Simulation summary

DFT-LDA predicts that the neutral Ni vacancy (VNi) (9-fold site) in Al5 Ni2 (space group P63/mmc) (28-atom cell, Al-rich) (remark: doubtful: it includes the strain energy of another functional's geometry) has a defect formation energy of 0.8 eV. HSE06@PBE gives the (001) surface plane of scheelite zirconium germanate (5.3 Å film) an electron affinity of 3.1 eV. GGA-PBE predicts that In2GaN3 (space group Cmc21) has a unit cell dimension a of 10.39 Å, a lattice constant b of 5.994 Å, a lattice parameter c of 5.581 Å, a density of 6.523 g/cm³, a mean distance to the closest neighbouring atom of 2.043 Å and a minimum interatomic distance of 1.973 Å. PBE0@PBE predicts that a (0001) surface slab of silica (about 9 Å thick, with Se for the outermost O) has an electron affinity of 3.3 eV. PBE0@PBE predicts that the (10-11) surface plane of Li2 N2 Sn1 (space group P-3m1) (7.6 Å film) has a theoretical E_g of 2.6 eV. PBE+SOC gives Ba1 Cl1 P1 (space group Cc) (remark: doubtful) a conduction-band effective mass of 0.50 m_e. GGA-PBE predicts that ordered Hf0.125Zr0.125Ti0.75N (space group P2/m) has a density of electronic states g(E) within roughly 0.4 eV on either side of the Fermi level of 0.406 states/eV per atom and an E_mix (ref. ZrTi3N4 and HfTi3N4, both R-3m) of 0.241 meV/atom. PBE+D3 gives Ba3Sr2Al9 (space group R3m) (remark: doubtful: it includes the strain energy of another functional's geometry) a ΔH_f of -0.3 eV per atom. GGA-PBEsol predicts that the (010) surface plane of ordered NbW0.5Mo0.5 (space group Cmm2) (4.6 Å film) has a workfunction of 4.2 eV. SevenNet-0+D3(BJ) (machine-learned potential) predicts that B1 Ga1 P2 (space group P-4m2) has an atomic volume of 15 A^3/atom. GGA-PBEsol predicts that the (100) surface plane of O6 Sc1 Sr2 V1 (space group I4/m) (11.1 Å film) has a mean distance to the closest neighbouring atom of 1.973 Å, a film thickness (nucleus to nucleus) of 10.34 Å and a minimum interatomic distance of 1.702 Å. PBE+D3(BJ) gives C5 Ge1 Pb1 Si4 Sn1 (space group Cm) a density of electronic states g(E) within roughly 0.4 eV on either side of the Fermi level of 0.061 states/eV per atom. GGA-PBE predicts that the (11-20) surface plane of ordered Mg0.25Cd0.25Zn0.5O (space group P3m1) (8.4 Å film) has a theoretical E_g of 1.1 eV. PBE0@PBE gives the (11-20) surface plane of In1 K1 S2 (space group R-3m) (7.9 Å film) a theoretical E_g of 4.1 eV. PBE+D3 predicts that N substituting for O (NO) in ordered Mg0.5Zn0.5O (space group R-3m) (1 in 14) has a net spin magnetisation per cell of 1 Bohr magnetons and a maximum site-projected spin moment of 0.470 Bohr magnetons. DFT-LDA gives the (110) surface plane of niobium monoxide (space group Pm-3m) (4.0 Å film) a density of electronic states g(E) within roughly 0.2 eV on either side of the Fermi level of 0.804 states/eV per atom. GGA-PBE predicts that the (100) surface of CrTaO4 (space group Cmmm) (9.8 Å film) (remark: doubtful) has a maximum site-projected spin moment of 2.467 Bohr magnetons. GGA-PBEsol predicts that the (11-20) surface of InGaBAs3 (space group P3m1) (7.8 Å film) has a theoretical lowest direct band-gap energy E_dir of 0.919 eV. DFT-LDA gives Au2 Cu2 In1 Sn3 (space group P3m1) (remark: doubtful: it includes the strain energy of another functional's geometry) a ΔH_f of -0.2 eV per atom. GGA-PBEsol gives C substituting for As (4-fold site) in RbCd4As3 (space group R-3m) (16.7% C) (remark: doubtful) a density of electronic states g(E) within roughly 0.4 eV on either side of the Fermi level of 0.214 states/eV per atom. PBE+D3(BJ) predicts that a sheet of SbNbSe4 (space group P2/m) (2 layers) has a workfunction of 5.3 eV. rev-vdW-DF2 gives the (11-20) surface plane of WC-type niobium nitride (4.4 Å film) a density of electronic states g(E) within roughly 0.2 eV on either side of the Fermi level of 0.935 states/eV per atom. GGA-PBEsol predicts that the (110) surface of TiRuNiAl (space group P4mm) (4.3 Å film) has a specific surface energy of 2.1 J/m^2. HSE06 hybrid DFT predicts that rhombohedral bismuth triiodide has a theoretical lowest direct band-gap energy E_dir of 3.019 eV. In the lab, BiI3 (R-3) shows a smallest direct gap of 1.96 eV (single crystal, spectroscopic ellipsometry). GGA-PBE gives Cs2CaSnBr6 (space group P4/mmm) a unit cell dimension a of 5.838 Å, a lattice parameter c of 11.70 Å, a density of 3.764 g/cm³, a mean distance to the closest neighbouring atom of 3.144 Å and a mean bond length at the Ca site for 6-fold coordination of 2.905 Å. LAK predicts that an atomically thin sheet of Bi3 Sb3 Se4 Te5 (remark: doubtful) has an ionization potential of 5.1 eV. SevenNet-l3i5 (machine-learned potential) predicts that Au5 Cu1 Sn6 (space group P-3m1) has a bulk modulus of 69 GPa. GGA-PBE predicts that the (11-20) surface plane of Mo1 Ta1 W1 (space group P3m1) (11.3 Å film) has a theoretical E_g of 0.0 eV. GGA-PBE predicts that S substituting for N (SN) (next to 4 Mo and 2 Nb) in Mo1 N2 Nb1 (space group Imm2) (6.25% S) has a density of electronic states g(E) within roughly 0.4 eV on either side of the Fermi level of 0.421 states/eV per atom. GGA-PBE gives a neutral O vacancy (next to 3 Ga and 1 Mg) in MgZnGa4O8 (space group F-43m) (28-atom cell) an average outward relaxation of the first-neighbor shell around the defect of -0.047 Å and a maximum change in position of a host atom of 0.051 Å. revPBE+D3(BJ) gives the (100) surface plane of Ag2 As2 Sr1 (space group P4/nmm) (8.8 Å film) a workfunction of 4.0 eV. GGA-PBEsol gives the (110) surface plane of B1 Co1 Fe1 (space group Fmmm) (7.1 Å film) a workfunction of 4.6 eV.